Calculated properties

BaZrP$_2$ (space group P6$_3$/mmc) by r²SCAN → formation energy -1.4 eV per atom
wurtz-stannite Li$_2$CdGeO$_4$ by HSE06 → formation energy -1.8 eV per atom
Sc$_2$GeS$_4$ (space group P2$_1$/m) by r2SCAN+rVV10 → formation energy -1.6 eV per atom
NdOCl (space group P4/nmm) by r2SCAN0 → formation energy -3.5 eV per atom [experiment: formation enthalpy = -1000 kJ/mol (powder, average of published experimental values)]
MgSb$_2$Te$_2$ (space group R$\bar{3}$m) by r2SCAN+rVV10 → formation energy -0.3 eV per atom
Pd3Al (space group I4/mmm) by r²SCAN → formation energy -0.6 eV per atom
LaAg$_2$Sb$_2$ (space group Cmcm) by r2SCAN+rVV10 → formation energy -0.6 eV per atom
Cu$_9$O$_8$(O$_2$) (space group P$\bar{1}$) by r2SCAN+U+rVV10 → formation energy -0.7 eV per atom
Zn$_3$BeTe$_4$ (space group Cmcm) by r2SCAN+rVV10 → formation energy -0.4 eV per atom
LiTiTa$_3$N$_5$ (space group C2) by r²SCAN → formation energy -1.5 eV per atom
CsSc3Te4 (space group P-3m1) by r²SCAN → formation energy -1.4 eV per atom
TlLa4AlTiTa4O20 (space group P-1) by r²SCAN → formation energy -3.3 eV per atom
ordered Cd$_{0.25}$Zn$_{0.75}$Se$_{0.25}$S$_{0.75}$ (space group R3m) by HSEsol → formation energy -0.9 eV per atom
1T-TiS$_2$ (space group P$\bar{3}$m1) by r2SCAN+D4 → formation energy -1.5 eV per atom [experiment: formation enthalpy = -407.1 kJ/mol (A (low-temperature solid), 298 K)]
Y11Al23Ge2N36 (space group P1) by r2SCANh → formation energy -1.5 eV per atom
ordered In$_{0.25}$Ga$_{0.75}$Sb (space group Pmn2$_1$) by r2SCAN+rVV10 → formation energy -0.2 eV per atom
NiIrSb (space group P6$_3$/mmc) by r²SCAN → formation energy 0.1 eV per atom
LaAcN2 (space group Cm), no spin by r2SCAN+rVV10 → formation energy -1.5 eV per atom
Dy$_2$O$_2$S (space group P$\bar{3}$m1) by r²SCAN → formation energy -3.6 eV per atom [experiment: formation enthalpy = -1762 kJ/mol, or -3.653 eV/atom (powder, average of compiled experimental values)]
Ca$_3$ScAlSiS$_8$ (space group Pc) by r²SCAN → formation energy -1.9 eV per atom
PrNiBi2 (space group P4/nmm) by r²SCAN → formation energy -0.6 eV per atom
ThB$_2$O$_5$ (space group C2/c) by r2SCAN0 → formation energy -3.3 eV per atom
Zr5CN4 (space group P63/mmc) by r²SCAN → formation energy -1.7 eV per atom
In5Al7N7 (space group Cm) by r²SCAN → formation energy -1.2 eV per atom